Simulation summary

## 4H-Au in P63/mmc
r2SCAN meta-GGA results
mean atomic volume: 17.6 Å³/atom
measured: Au (Fm-3m): volume = 16.88 Å³/atom (293 K, diffraction)

## Sr$_2$HfTiO$_6$ in Amm2, #38, +3% equibiaxial strain in (100)
DFT (PBE) results
mean atomic volume: 14.1 Å³/atom

## Sn$_4$GeS$_3$Te$_2$ in Cm, #8, uniaxial strain ∥ [010]: +1.5%
PET-MAD-S 1.6 (machine-learned potential) results
remark: doubtful: it relaxed to a cell whose proportions differ from the given one's by over 8%
mean atomic volume: 27.8 Å³/atom

## zinc-blende chromium phosphide
DFT (PBEsol) results
mean atomic volume: 17.8 Å³/atom
measured: CrP (Pnma): volume = 12.47 Å³/atom (diffraction)

## YAlSi$_2$O$_7$ in C2/m, #12
DFT (PBE) results
mean atomic volume: 11.3 Å³/atom

## B20 nickel monosilicide, +1.6% equibiaxial strain in (001)
r2SCAN meta-GGA results
mean atomic volume: 11.2 Å³/atom
measured: unstrained NiSi (Pnma): volume = 12.10 Å³/atom (diffraction)

## Sc$_3$AlN$_4$ in P2$_1$/m, #11, -3.6% equibiaxial strain in (001)
PET-MAD-S 1.6 (machine-learned potential) results
mean atomic volume: 9.9 Å³/atom

## BaHfGe$_2$Cl in Cc, #9, uniaxial strain ∥ [100]: +1.2%
DFT (PBE) results
mean atomic volume: 27.7 Å³/atom

## SiGe in P3m1, #156, +2.4% equibiaxial strain in (0001)
DFT-LDA results
mean atomic volume: 21.6 Å³/atom

## TaWRu2 in Pmmm, at 15 GPa
DFT (PBEsol) results
mean atomic volume: 14.4 Å³/atom

## Sb$_2$Te$_3$ (antimony telluride) in C2/c, #15
r2SCAN+D3(BJ) results
mean atomic volume: 31.3 Å³/atom
measured: Sb2Te3 (R-3m): volume = 31.97 Å³/atom (302 K, diffraction)

## In4P3As in Cm, -0.5% biaxial strain in the (010) plane
DFT (PBEsol) results
mean atomic volume: 25.9 Å³/atom

## Li$_5$PH$_2$ in P4/mmm, #123
PET-OMat-S+D3(BJ) (machine-learned potential) results
mean atomic volume: 12.3 Å³/atom

## Co$_5$Pd$_3$Pb$_2$Ge$_2$ in Pmm2, #25, P = 4.5 GPa
DFT (PBE) results
mean atomic volume: 14.3 Å³/atom

## CoSi2 in I4/mmm
PW91 results
mean atomic volume: 12.2 Å³/atom
measured: CoSi2 (Fm-3m): volume = 12.87 Å³/atom (diffraction)

## Pd$_3$Te in Fm$\bar{3}$m, #225
PW91 results
mean atomic volume: 17.3 Å³/atom